| crystal | space group | case | method | remark | net magnetic moment [μB per atom] | experimental value |
|---|---|---|---|---|---|---|
| Ce₂O₂Se | P3̄m1 | - | PBEsol+SOC | - | 0.4 | - |
| ScFe₂WN | P4/mmm | - | HSE06 | - | 0.1 | - |
| YTi2Mn3 | P4/mmm | on the lattice of YTi2Ru3 | r2SCAN | doubtful | 1.1 | - |
| AlCoIrNi | Pmmm | - | LDA | - | 0.1 | - |
| Ti4Cd3Hg | I4/mmm | - | r2SCAN | - | 0.6 | - |
| CoZn₂MnSe₄ | P4̄2m | uniaxial [001] strain of +0.75% | TM | - | 1.0 | - |
| L12 Pt₃Cr | Pm3̄m | - | WC | - | 0.7 | saturation moment per atom 0.545 μB (Cu3Au type, 0 K, ordered state) |
| CrWSi₂C₄ | P3m1 | keeping the WMoSi₂C₄ lattice | rev-vdW-DF2 | - | 0.2 | - |
| Au₅Ti | Cmmm | P = 20 GPa | BLYP | - | 0.1 | - |
| Gd₂Si₂O₇ | C2/m | P = 20 GPa | PBEsol+SOC | - | 1.3 | - |
| Ni₂SiO₄ spinel | - | +3% (111) biaxial strain | LDA+U | - | 0.6 | - |
| MnHfF6 | Fm-3m | - | HSE06 | - | 0.6 | - |
| Ba2CrTeO6 | Fm-3m | - | HSE06 | - | 0.4 | - |
| FeReB₂ | Amm2 | keeping the MnFeB₂ lattice | PBEsol+SOC | - | 0.3 | - |
| CuAcTeO₆ | P312 | under +1.2% shear between [112̄0] and [0001] | r2SCAN | - | 0.2 | - |
| RhNiF₆ | R3̄ | - | PBEsol | - | 0.4 | - |
| D03 Mn₃Si | - | uniaxial [001] strain of -2.4% | vdW-DF-cx | - | 0.3 | - |
| 2H-VS₂ | - | - | SCAN | - | 0.3 | - |
| Ni₃Ir₂Co₄ | C2/m | - | vdW-DF2 | - | 1.1 | - |
| ZnFeLu₂O₆ | R3̄ | - | mBEEF | - | 0.2 | - |
| AlCo₃W₂ | Cmmm | keeping the Ti₂Co₃Al lattice | r2SCAN | - | 0.9 | - |
| Cu₄MnMgSi₂S₈ | Pm | - | HSE06 | - | 0.3 | - |
| FeCN2 | R-3m | on the lattice of MnCN2 | AM05 | - | 0.0 | - |
| NiPt₂Co | P2/m | - | PBEsol | - | 0.8 | - |
| Pr₂CaS₃ | P3̄m1 | - | TASK | - | 0.9 | - |
| CrTi₂N | R3̄m | - | PBEsol | - | 0.2 | - |
| Ni₂PdCoN | P4/mmm | - | r2SCAN+SOC | - | 0.7 | - |
| VMn₂O₄ | C2/m | keeping the Zn₂VO₄ lattice | r2SCAN | - | 1.6 | - |
| Fe₂Pb₂OS₂F₂ | I4/mmm | keeping the Ba₂Fe₂OS₂F₂ lattice | PBEsol | - | 0.9 | - |
| Heusler Co₂MnGe | - | P = 7.5 GPa | MS2 | - | 1.2 | Co2MnGe (Fm-3m) at ambient pressure: saturation moment per atom 1.245 μB (5 K, SQUID magnetometry) |
| InNi₂PdCo | P3m1 | - | PBEsol | - | 0.5 | - |
| ZnAgRuV | F4̄3m | - | HSE06 | - | 0.5 | - |